Computed values

[PET-OMat-S+D3(BJ) (machine-learned potential)] MgBi2O6 (P42/mnm), +1% uniaxial strain along [001] (remark: without LO-TO splitting): ω_max(Γ) = 640 cm^-1
[DFT-PBEsol] HgTl2PbCl4 (C2/m), -3% biaxial strain in the (100) plane (remark: without LO-TO splitting): ω_max(Γ) = 205 cm^-1
[CHGNet 0.3.0 (machine-learned potential)] Al₄AsS₃ (No. 139), +2.4% uniaxial strain parallel to [001] (remark: without LO-TO splitting): ω_max(Γ) = 251 cm^-1
[vdW-DF-cx] α-GeSe (Pnma) (remark: without LO-TO splitting): ω_max(Γ) = 216 cm^-1 [observed: GeSe (gamma, hexagonal layered, P63mc): highest zone-centre phonon = 269 cm⁻¹ (Raman spectroscopy)]